| Crystal | Space group | Functional | Result | expt. |
|---|---|---|---|---|
| CsCaBr2Cl | P4/mmm, tetragonal | HSE06 | computed lowest direct bandgap 6.21 eV | - |
| CrTiCl8 | F-43m, cubic | PBE | computed lowest direct bandgap 1.28 eV | - |
| NbNS4 | P-1 | r2SCAN+rVV10 | energy above the lowest-energy combination of other phases 45 meV/atom | - |
| KFe2F6 | C2/m, monoclinic | r2SCAN+rVV10 | cell volume per atom 15.1 Å3/atom | - |
| YNiMnO4 | P21, monoclinic | r2SCAN+U+rVV10 | density ρ 5.94 g/cm^3; energy above the lowest-energy combination of other phases 55 meV/atom | - |
| Eu3BrCl5 | P3m1, trigonal | r2SCAN | cell volume per atom 28.8 Å3/atom | - |
| K2CuF4 | P21/c | r2SCAN+rVV10 | computed Eg 2.31 eV | - |
| AlThTe3 | R-3, rhombohedral | r2SCAN+rVV10 | net magnetic moment μ 0.00 μ_B/atom | - |
| AsCl5 | P1 | r2SCAN+D3 | density ρ 2.21 g/cm^3 | - |
| Cs2P4S11 | C2, monoclinic | DD-r2SCANH with spin-orbit coupling | computed Eg 4.16 eV | - |
| Ra2MnCl6 | P-3m1, trigonal | r2SCAN+U | ΔHf -2.45 eV per atom | - |
| Li2NpSi2 | I4/mmm, tetragonal | PBE | ΔHf -0.18 eV per atom | - |
| Ac3Bi2Sb | I4/mmm, tetragonal | r2SCAN | ΔHf -1.37 eV per atom | - |
| Y3Bi5Se12 | R3m, rhombohedral | r2SCAN+rVV10, harmonic | min ω_opt(Γ) (r2SCAN, < 0 if imaginary) 42 cm-1; r2SCAN maximum zone-center phonon frequency without the nonanalytic correction 216 cm-1; lowest cell-doubling phonon frequency (r2SCAN, negative if imaginary) 17 cm-1; max. imag. phonon freq. (r2SCAN, listed as negative, 0 if none) 0 cm-1; ω_max (r2SCAN) 221 cm-1; mode-averaged phonon frequency ω_avg from the r2SCAN meta-GGA 117 cm-1 | - |
| Be2CoCrO4 | R-3m, rhombohedral | r2SCAN+U | density ρ 4.53 g/cm^3 | - |
| MnFeO3 | R-3, rhombohedral | r2SCAN | density ρ 5.37 g/cm^3; energy above the lowest-energy combination of other phases 11 meV/atom; E_coh per atom 5.15 eV per atom; density of states at the Fermi level 0.31 per eV per atom | MnFeO3 (bixbyite, Ia-3): density = 5.032 g/cm³ (X-ray) |
| Cu4TiSe4 | P-43m, cubic | r2SCAN | density ρ 5.80 g/cm^3; energy above the lowest-energy combination of other phases 6 meV/atom; E_coh per atom 3.95 eV per atom | - |
| BaBOF3 | P41212, tetragonal | r2SCAN | cell volume per atom 12.7 Å3/atom | BaBOF3 (Pnma): volume = 14.17 Å³/atom (diffraction) |
| YTi3Pt | P4/nmm, tetragonal | optB86b-vdW | ΔHf -0.49 eV per atom | - |
| RbSiBO4 | P63, hexagonal | PBE | ΔHf -2.45 eV per atom | - |
| Na2TiO3 | C2/c, monoclinic | r2SCAN | computed Eg 4.15 eV | - |
| Ag3PSe4 | I-4, tetragonal | HSE06 | computed Eg 1.37 eV | - |
| beryllium phosphide | I-42d, tetragonal | diffusion Monte Carlo on cohesion (with LDA's fixed nodes) | DMC atomization energy per atom 3.66 eV per atom | - |
| NaFeAlF7 | Imma | r2SCAN+U | density ρ 2.92 g/cm^3; energy above the lowest-energy combination of other phases 35 meV/atom | - |